tetragonal KZnHgGaSe4 [I-4] was studied in mBJ, where its calculated band gap equals 1.41 eV. Within HSE, Ga3BAsSb2P [Pm] (remark: doubtful) is found to have a calculated band gap of 0.33 eV. cubic ScPdNiGa [F-43m] (using the TiPdNiGa cell parameters) was studied in GGA-PBEsol, where its calculated band gap equals 0.00 eV. Within HSE12, W3Zn2CdMg6 [Fmmm] is found to have a calculated band gap of 0.00 eV. Within GGA-PBEsol, NiCu2Al [P4/mmm] (on the lattice of TiCu2Al) is found to have a calculated band gap of 0.00 eV. rhombohedral Mg2In2O5 [R3m] ([0001] axis strained uniaxially by -1.5%) was studied in DD-r2SCANH, where its calculated band gap equals 4.04 eV. RbZnI3 [Cmc21] was studied in DD-r2SCANH, where its calculated band gap equals 5.61 eV. Ag4H3F [I4/mmm] was studied in HSE, where its calculated band gap equals 0.00 eV. Within TPSS, FeNiAl2 [P4/mmm] is found to have a calculated band gap of 0.00 eV. TiNbVW [F-43m] (+0.75% biaxial strain in the (001) plane) was studied in r2SCAN+rVV10, where its calculated band gap equals 0.00 eV. Within r²SCAN, CsRb2MgBr5 [Immm] (+0.75% biaxial strain in the (100) plane) is found to have a calculated band gap of 4.48 eV. Zr3S3Se2Te [Cm] (-0.75% biaxial strain in the (001) plane) was studied in HSE06+D3(BJ), where its calculated band gap equals 0.39 eV. K2GaH5 [P4/mmm] was studied in HISS, where its calculated band gap equals 2.43 eV. Within rSCAN, rhombohedral RbK2ScCl6 [R-3] is found to have a calculated band gap of 4.76 eV. rhombohedral ordered In0.75Ga0.25Se [R3m] (+3% (0001) biaxial strain, out-of-plane dimension fixed) was studied in evGW0@r2SCAN, where its calculated band gap equals 0.79 eV. Within HSE, cubic Fe2GaV [Fm-3m] (biaxial ε∥ = -1.5%, (001) plane) is found to have a calculated band gap of 0.98 eV. hexagonal Ta2WN3 [P-62c] (using the Ta2NbN3 cell parameters) was studied in HSE, where its calculated band gap equals 0.00 eV. trigonal ScInGaN3 [P3m1] ([0001] axis strained uniaxially by +1.5%) was studied in TASK, where its calculated band gap equals 2.42 eV. Experiment gives unstrained BeO (wurtzite, P63mc) a band gap of 10.6 eV. β-beryllia ([100] axis strained uniaxially by +4.5%) was studied in r2SCAN+D3(BJ), where its calculated band gap equals 7.97 eV. Within HISS, tetragonal Pd2PtSn [P4/mmm] (biaxial ε∥ = -3%, (001) plane) is found to have a calculated band gap of 0.00 eV. Within HISS, LaTiPt2Ga [I-4m2] is found to have a calculated band gap of 0.00 eV. Within DD-r2SCANH, tetragonal Ga4AlP4As [I-4m2] is found to have a calculated band gap of 2.25 eV. Within GGA-PBEsol, trigonal VSi4C5 [P3m1] is found to have a calculated band gap of 0.00 eV. Within HSEsol, K2CaCl4 [C2/m] (+2% biaxial strain in the (010) plane) is found to have a calculated band gap of 6.24 eV.